Computed values

Calculations on Ti₃Co₃SiGe₂ in P6̄2c, no. 190 with MACE-MPA-0 (machine-learned potential) yield a volume of 14 Å³/atom.
Calculations on SrZrAu₂Ga₂ in Imm2, no. 44 (at 0.5 GPa) with PW91 yield a density of electronic states g(E) within roughly 0.2 eV on either side of the Fermi level of 0.604 states/eV per atom.
Calculations on MnNiSbI in P3m1, no. 156 with PBEsol yield a density ρ of 7.467 g cm⁻³, a mean NN distance of 2.629 Å, a cell parameter a of 3.969 Å, a unit cell dimension c of 5.907 Å and an average Mn-site bond length (8 nearest neighbors) of 2.815 Å.
Calculations on Cd in P6/mmm with PBE yield a density ρ of 7.914 g cm⁻³, a mean NN distance of 3.009 Å, a cell parameter a of 5.137 Å, a unit cell dimension c of 3.096 Å and an avg. 1NN shell distance (Cd site) of 3.241 Å. As measured, Cd (distorted hexagonal, P63/mmc) has a density of 8.65 g/cm³.
With PBE, we obtain for VSe in R-3m (remark: doubtful: the gap is so narrow that the bands may be crossed or inverted) a calculated energy gap of 0.0 eV.
With PBE, we obtain for MnCoB in Fmmm, no. 69 a volume of 9 Å³/atom.
Calculations on MgHfTa2O8 in C2 (-0.5% uniaxial strain along [001]) with PBE yield a strain energy per atom of 0.274 meV atom⁻¹ and an axial stress under uniaxial loading (tensile positive) of -1.473 GPa.
Calculations on ZrHf₂N₄ in R3m, no. 160 with PBEsol (remark: doubtful) yield a direction-averaged optical dielectric constant of 9.930 and an isotropically averaged refractive index n(λ → ∞) of 3.151.
Calculations on Mg₂PbSbBr₃ in P4/mmm, no. 123 with PET-OMat-S (machine-learned potential) yield a ΔH_f of -0.9 eV per atom.
With PBEsol, we obtain for Hf₂TiNbN₄ in Cmmm, no. 65 (+1% biaxial strain in the (001) plane) a distance from nitrogen to the furthest atom in its first coordination sphere of 2.268 Å and a lattice strain perpendicular to the (001) planes of -0.667 %.
With PBE, we obtain for ScZnTlC₂ in P4̄m2, no. 115 (at 20 GPa) a volume of 14 Å³/atom.
With rev-vdW-DF2, we obtain for W₂MoHfSi₅ in Cm, no. 8 a density of electronic states g(E) within roughly 0.2 eV on either side of the Fermi level of 0.066 states/eV per atom.
With PET-OMat-S (machine-learned potential), we obtain for Pb₄S₂SeTe in Cmmm, no. 65 (+2% uniaxial strain along [010]) a strain energy per atom of 3.617 meV atom⁻¹ and an axial stress under uniaxial loading (tensile positive) of 1.872 GPa.
With PBE, we obtain for HfMoS4 in P-4m2 a volume of 19 Å³/atom.
Calculations on ordered Sn₀.₅Si₀.₅O₂ in C222₁, no. 20 (+2% biaxial strain in the (001) plane, other dimensions held) with PBEsol yield a mean NN distance of 1.692 Å, a min. O–1NN distance of 1.643 Å and a distance from oxygen to the furthest atom in its first coordination sphere of 1.645 Å.
Calculations on hexagonal La₂O₃ in P3̄m1, no. 164 (+1.5% biaxial strain in the (10-10) plane, other dimensions held) with PBEsol yield a strain energy per atom of 5.189 meV atom⁻¹ and an average in-plane stress (tensile positive) of 3.660 GPa.
Calculations on HfTi3O8 in P-4m2 with PBEsol yield a calculated energy gap of 2.3 eV.
With PBE, we obtain for Ti3Nb3Al2C4 in P3m1 a ΔH_f of -0.7 eV per atom.
With PBE, we obtain for PtCoNiAl in P4mm, no. 99 (remark: doubtful) a unit cell dimension c of 6.450 Å.
With revPBE, we obtain for Ni a total magnetic moment per atom of 0.7 μ_B/atom. When Ni (Fm-3m) is measured, the saturation moment per atom is 0.6 μB (fcc).
With PBEsol, we obtain for Sc₂GaAlSe₆ in R3, no. 146 an elastic-constant Debye temperature T_D of 291.5 K.
Calculations on Ru₅Cu₂Al₇ in P4/mmm, no. 123 (+0.8% biaxial strain in the (001) plane) with r2SCAN yield a strain energy per atom of 1.878 meV atom⁻¹ and an average in-plane stress (tensile positive) of 2.801 GPa.
Calculations on Sn2Pb3Si3 in Pm (-1.6% biaxial strain in the (001) plane) with PBE yield a cell parameter a of 7.508 Å, a b-axis lattice constant of 3.912 Å, a unit cell dimension c of 8.530 Å, a density ρ of 6.252 g cm⁻³, a mean NN distance of 2.587 Å and a min. Si–1NN distance of 2.349 Å.
Calculations on 2H-ZnS (started as wurtzite) with r2SCAN yield a volume of 20 Å³/atom. In the lab, it shows a volume of 19.81 Å³/atom (diffraction).
With PET-OMat-S (machine-learned potential), we obtain for TiNb₇N₈ in P2/m, no. 10 (remark: without LO-TO splitting) a highest phonon wavenumber at q = 0 (without LO–TO splitting) of 553 cm^-1.
With PBEsol, we obtain for double perovskite Cs₂NaScCl₆ a volume of 28 Å³/atom.
With rev-vdW-DF2, we obtain for TaMoSe₄ in P6̄m2, no. 187 (-0.8% uniaxial strain along [11-20]) a cell parameter a of 3.375 Å, a unit cell dimension c of 12.99 Å, a density ρ of 7.726 g cm⁻³, a mean NN distance of 2.566 Å, a min. Se–1NN distance of 2.547 Å and a distance from selenium to the furthest atom in its first coordination sphere of 2.592 Å.
With PBE+D3(BJ), we obtain for SnGeSb4Te8 in Cm (-1.5% biaxial strain in the (100) plane) a cell parameter a of 27.87 Å, a b-axis lattice constant of 4.220 Å, a unit cell dimension c of 7.316 Å, a density ρ of 6.584 g cm⁻³, a mean NN distance of 2.967 Å and a min. Sn–1NN distance of 2.961 Å.
Calculations on LaRu₃Si₂ in P6/mmm, no. 191 (+2% biaxial strain in the (10-10) plane, other dimensions held) with PBEsol yield a density of electronic states g(E) within roughly 0.2 eV on either side of the Fermi level of 0.996 states/eV per atom, a strain energy per atom of 17.28 meV atom⁻¹ and an average in-plane stress (tensile positive) of 7.978 GPa.
With PBEsol, we obtain for PtOTe in P3m1, no. 156 (remark: doubtful) a density of electronic states g(E) within roughly 0.2 eV on either side of the Fermi level of 0.102 states/eV per atom.
With PBE+SOC, we obtain for ZrVSi₂ in R3̄m, no. 166 (on the lattice of ZrTaSi2) a density of electronic states g(E) within roughly 0.2 eV on either side of the Fermi level of 0.779 states/eV per atom and a mean magnitude of the group velocity on the Fermi surface of 2.773 10⁵ m/s.
With PBE, we obtain for GeSi2O6 in C2 (-2.4% uniaxial strain along [001], other dimensions held) an electron band mass of 0.54 m_0.